| Crystal | Space group | Case | lab value | Functional | Remark | Result |
|---|---|---|---|---|---|---|
| GaAl2As3 | #31 | - | - | r²SCAN | - | cell volume per atom 22.8 Å3/atom |
| Sr2MgSb2 | #36 | - | - | HSE06 | - | calculated bandgap 1.41 eV |
| In2GeTe | I-42d | - | - | SG4 | - | elastic constant C44 24.24 GPa; ν (Hill average) 0.311; polycrystalline longitudinal elastic wave velocity vl 3.474 km s⁻¹; polycrystalline transverse sound velocity 1.821 km s⁻¹; Debye temperature (elastic) 190.7 K |
| Pd10CoNi | #139 | - | - | PBEsol+DMFT | - | calculated bandgap 0.00 eV |
| BeGa2Te3Se | #1 | - | - | PET-OMAD-S (machine-learned potential) | - | Debye temperature (elastic) 237.3 K |
| laitakarite (Bi4Se3) | - | +2% (0001) biaxial strain | unstrained Bi4Se3 (R-3m): volume = 30.08 Å³/atom (diffraction) | rVV10 | - | cell volume per atom 32.4 Å3/atom |
| GaAlSeS | #156 | - | - | r²SCAN+D3(BJ) | - | cell volume per atom 23.1 Å3/atom |
| Mg6SeS5 | #189 | - | - | r²SCAN | - | CBM effective mass 0.42 mₑ |
| CsGeSe3 | #2 | - | - | PET-MAD-S 1.6+D3(BJ) (machine-learned potential) | - | E_form -0.75 eV atom⁻¹ |
| SbPSe | Immm | - | - | r²SCAN | - | average DOS within approximately ±0.2 eV of the Fermi level 0.680 states/eV per atom |
| TaGe2 (tantalum digermanide) | #139 | - | - | r²SCAN | without LO-TO splitting | highest phonon wavenumber at q = 0 (without LO–TO splitting) 223 cm^-1 |
| Ba2RuRhSn2 | #115 | - | - | r²SCAN | without LO-TO splitting | highest phonon wavenumber at q = 0 (without LO–TO splitting) 205 cm^-1 |
| MgCdO2 | R-3m | +1.6% biaxial strain in the (0001) plane | - | PBEsol+D3(BJ) | - | cell volume per atom 11.1 Å3/atom |
| Sc6As2PSe3 | #12 | under uniaxial strain of +2.4% in the [100] direction, other dimensions fixed | - | GGA-PBEsol | - | average DOS within approximately ±0.4 eV of the Fermi level 0.406 states/eV per atom; strain energy 6.153 meV/atom; stress along the uniaxial loading direction (positive for tension) 4.108 GPa |
| CsRbThBaS4 | P2/m | on the lattice of CsRbThPbS4 | - | B1WC | - | calculated bandgap 3.06 eV |
| Cs2RuCl6 | Fm-3m | - | - | GGA-PBEsol | - | net magnetic moment μ 0.22 Bohr magnetons per atom |